Computed values

Calculations on Co2PdPtCu4 in No. 99 (at 15 GPa) with CHGNet 0.3.0 (machine-learned potential) yield a volume of 11.8 Å³ per atom.

With PBEsol, we obtain for Pb3Se2Te in No. 164 (-1.5% biaxial strain in the (0001) plane) a wavenumber of the lowest-lying optical phonon at the Brillouin zone centre (negative if imaginary) of 45.26 cm-1.

Calculations on MnTe in P63/mmc (+3.6% biaxial strain in the (0001) plane, other dimensions held) with SevenNet-0 (machine-learned potential) yield a strain energy of 15.75 meV/atom and a direction-averaged in-plane stress σip (positive for tension) of 2.888 GPa.

Calculations on 14H-SiC with HSE06@PBE yield a theoretical band gap Eg of 2.76 eV. Experiment gives SiC (8-layer polytype, P63mc) a band gap of 2.8 eV (optical).

With PBEsol, we obtain for W4MoC5 in No. 8 a DOS within ~0.2 eV of EF of 0.162 states/eV per atom.

With r2SCAN, we obtain for layered hexagonal AlN (started as P63/mmc) a theoretical band gap Eg of 3.69 eV. In experiments on AlN (phase not stated), the band gap is 6.2 eV (extrapolated to 0 K, Varshni fit).

With SevenNet-0 (machine-learned potential), we obtain for CaSb2O6 in No. 225 a shear modulus (VRH average) of 101.8 GPa, a Hill-averaged Young's modulus of 252.6 GPa, an elastic stiffness c11 of 364.7 GPa, an elastic stiffness c12 of 61.52 GPa, an elastic stiffness c44 of 77.53 GPa and a Poisson's ratio (Hill) of 0.241.

With PET-OMAD-S (machine-learned potential), we obtain for BaTi2SnS6 in No. 123 an E_form of -1.22 eV atom⁻¹.

With PBE+D3(BJ), we obtain for BiAlSe2Te in R3m a theoretical min. direct gap of 0.695 eV.

Calculations on Ni3Ag in No. 65 with MACE-MPA-0 (machine-learned potential) yield a shear modulus (VRH average) of 67.24 GPa, a Hill-averaged Young's modulus of 176.9 GPa, a Poisson's ratio (Hill) of 0.316, a longitudinal sound velocity vl (polycrystalline) of 5.172 km s⁻¹, a transverse wave speed cT in a polycrystalline solid of 2.685 km s⁻¹ and an elastic Debye temperature θD of 384.1 K.

With PBEsol, we obtain for cubic GaN a longitudinal sound velocity vl (polycrystalline) of 7.328 km s⁻¹, a transverse wave speed cT in a polycrystalline solid of 4.154 km s⁻¹ and an elastic Debye temperature θD of 611.4 K. In experiments on GaN (P63mc), the longitudinal speed of sound is 7.799 km/s (single crystal, average of measured single-crystal elastic constants) and the transverse speed of sound is 4.44 km/s (from the single-crystal elastic constants). In experiments on GaN (wurtzite, P63mc), the Debye temperature is 600 K.

Calculations on CsRbIn2BrCl5 in No. 44 (on the lattice of CsRbAl2BrCl5) with PBEsol yield a mean nearest-neighbour (NN) spacing of 2.772 Å and a ⟨dNN⟩ (In site, 6-fold coordination) of 2.604 Å.